{"formula": "NiAuHf2", "sg": "Amm2", "xc": "PBEsol", "near-Fermi-level density of states (DOS, window half-width ≈ 0.2 eV) [states/eV per atom]": 0.981, "Fermi-surface average of vF [10⁵ m/s]": 2.397, "Drude plasma energy ħω_p averaged over directions [eV]": 3.194, "product of resistivity and electron mean free path, averaged over directions [10⁻¹⁶ Ω m²]": 14.29}
{"formula": "Ni2LiP2", "sg": "I4/mmm", "xc": "LDA", "near-Fermi-level density of states (DOS, window half-width ≈ 0.2 eV) [states/eV per atom]": 0.478}
{"formula": "PdV5", "sg": "Cmmm", "case": "at 3 gigapascals", "xc": "rev-vdW-DF2", "near-Fermi-level density of states (DOS, window half-width ≈ 0.2 eV) [states/eV per atom]": 0.909}
{"formula": "V2TiCN2", "sg": "P-3m1", "case": "keeping the TiNb2CN2 lattice", "xc": "HSEsol", "near-Fermi-level density of states (DOS, window half-width ≈ 0.2 eV) [states/eV per atom]": 0.501}
{"formula": "MoTiNb2", "sg": "F-43m", "xc": "r²SCAN", "near-Fermi-level density of states (DOS, window half-width ≈ 0.2 eV) [states/eV per atom]": 1.462, "Fermi-surface average of vF [10⁵ m/s]": 4.545, "isotropic shear modulus μ (Hill approximation) [GPa]": 31.79, "Young's modulus E in the Hill approximation [GPa]": 90.05, "C11 [GPa]": 253.8, "C12 [GPa]": 141.5}
{"formula": "Pd3PtNb2", "sg": "Pmm2", "xc": "LDA", "near-Fermi-level density of states (DOS, window half-width ≈ 0.2 eV) [states/eV per atom]": 0.611}
{"formula": "BaLa2Se3", "sg": "P-3m1", "xc": "r²SCAN", "near-Fermi-level density of states (DOS, window half-width ≈ 0.2 eV) [states/eV per atom]": 0.453}
{"formula": "Ti4GeC2P", "sg": "P-6m2", "case": "on the lattice of Hf4GeC2P", "xc": "LAK", "remark": "doubtful: the average over energy may be far from the value at the Fermi level itself, and can even change the other way", "near-Fermi-level density of states (DOS, window half-width ≈ 0.2 eV) [states/eV per atom]": 0.412}
{"formula": "L12 Cu3Pt", "case": "ε = +3% along [110], all other strain components zero", "xc": "r2SCAN+rVV10", "near-Fermi-level density of states (DOS, window half-width ≈ 0.2 eV) [states/eV per atom]": 0.434, "Fermi-surface average of vF [10⁵ m/s]": 6.037}
{"formula": "LiRh2NiC", "sg": "P4/mmm", "case": "on the lattice of MgRh2NiC", "xc": "r²SCAN", "near-Fermi-level density of states (DOS, window half-width ≈ 0.2 eV) [states/eV per atom]": 0.545, "degree of spin polarisation around EF [%]": -57.03, "largest local magnetic moment (spin contribution) [μB]": 0.424}
{"formula": "CaIn2Si2", "sg": "P-3m1", "xc": "OFR2", "near-Fermi-level density of states (DOS, window half-width ≈ 0.2 eV) [states/eV per atom]": 0.125}
{"formula": "InZn3Eu", "sg": "I4mm", "xc": "PBEsol+SOC", "near-Fermi-level density of states (DOS, window half-width ≈ 0.2 eV) [states/eV per atom]": 1.308, "largest local magnetic moment (spin contribution) [μB]": 6.478, "largest magnitude of the atomic orbital moment μL [μB]": 0.450}
{"formula": "Eu2O2Se", "sg": "P-3m1", "case": "ε_[11-20] = -2%, uniaxial", "xc": "SCAN+rVV10", "near-Fermi-level density of states (DOS, window half-width ≈ 0.2 eV) [states/eV per atom]": 0.893, "degree of spin polarisation around EF [%]": 95.28, "largest local magnetic moment (spin contribution) [μB]": 6.125}
{"formula": "Ni3NCl2I", "sg": "Pm", "xc": "TASK", "near-Fermi-level density of states (DOS, window half-width ≈ 0.2 eV) [states/eV per atom]": 0.586, "degree of spin polarisation around EF [%]": -35.07, "largest local magnetic moment (spin contribution) [μB]": 1.281}
{"formula": "face-centered cubic Pt", "case": "ε = +3% along [001], all other strain components zero", "xc": "r²SCAN", "near-Fermi-level density of states (DOS, window half-width ≈ 0.2 eV) [states/eV per atom]": 1.818, "Fermi-surface average of vF [10⁵ m/s]": 4.180, "Drude plasma energy ħω_p averaged over directions [eV]": 8.652, "free-carrier plasma energy in the ab plane [eV]": 8.652, "Drude plasma frequency for light polarized along c [eV]": 8.654, "product of resistivity and electron mean free path, averaged over directions [10⁻¹⁶ Ω m²]": 3.718, "experimental value": "unstrained Pt (Fm-3m): plasma energy = 5.15 eV (Drude fit by eye to infrared optical constants); unstrained Pt (fcc, Fm-3m): plasma energy = 5.15 eV (optical)"}
{"formula": "Al5Ru3", "sg": "I4mm", "xc": "BLYP", "near-Fermi-level density of states (DOS, window half-width ≈ 0.2 eV) [states/eV per atom]": 0.342}
{"formula": "MgScCu2", "sg": "Fm-3m", "case": "+2% biaxial strain in the (111) plane, other dimensions held", "xc": "LDA", "near-Fermi-level density of states (DOS, window half-width ≈ 0.2 eV) [states/eV per atom]": 0.749, "Fermi-surface average of vF [10⁵ m/s]": 4.605}
{"formula": "InTi4C2Se", "sg": "P-6m2", "xc": "PBEsol", "near-Fermi-level density of states (DOS, window half-width ≈ 0.2 eV) [states/eV per atom]": 0.270, "isotropic shear modulus μ (Hill approximation) [GPa]": 115.5, "Young's modulus E in the Hill approximation [GPa]": 276.7, "C11 [GPa]": 315.9, "C12 [GPa]": 76.22, "C13 [GPa]": 75.91}
{"formula": "GaNb4GeC2", "sg": "P-6m2", "xc": "r²SCAN", "near-Fermi-level density of states (DOS, window half-width ≈ 0.2 eV) [states/eV per atom]": 0.369}
{"formula": "MnSi", "sg": "Pm-3m", "xc": "PBEsol", "near-Fermi-level density of states (DOS, window half-width ≈ 0.2 eV) [states/eV per atom]": 0.945, "Fermi-surface average of vF [10⁵ m/s]": 4.108, "isotropic shear modulus μ (Hill approximation) [GPa]": 121.0, "Young's modulus E in the Hill approximation [GPa]": 312.3, "C11 [GPa]": 377.2, "C12 [GPa]": 183.4}
{"formula": "ordered Ti0.5Zr0.5Zn", "sg": "Fm-3m", "xc": "HSE06", "near-Fermi-level density of states (DOS, window half-width ≈ 0.2 eV) [states/eV per atom]": 0.247, "isotropic shear modulus μ (Hill approximation) [GPa]": 54.97, "Young's modulus E in the Hill approximation [GPa]": 142.2, "C11 [GPa]": 149.5, "C12 [GPa]": 97.22, "C44 [GPa]": 89.97}
{"formula": "CuAl2", "sg": "Pmmm", "xc": "r²SCAN", "near-Fermi-level density of states (DOS, window half-width ≈ 0.2 eV) [states/eV per atom]": 0.282}
{"formula": "IrTiCa", "sg": "P4/nmm", "xc": "r²SCAN", "near-Fermi-level density of states (DOS, window half-width ≈ 0.2 eV) [states/eV per atom]": 1.169, "Drude plasma energy ħω_p averaged over directions [eV]": 2.953, "free-carrier plasma energy in the ab plane [eV]": 3.373, "Drude plasma frequency for light polarized along c [eV]": 1.845, "product of resistivity and electron mean free path, averaged over directions [10⁻¹⁶ Ω m²]": 14.75, "(ρλ)_ab [10⁻¹⁶ Ω m²]": 11.49}
{"formula": "W3Ta2CN4", "sg": "P-6m2", "xc": "r²SCAN", "near-Fermi-level density of states (DOS, window half-width ≈ 0.2 eV) [states/eV per atom]": 0.362}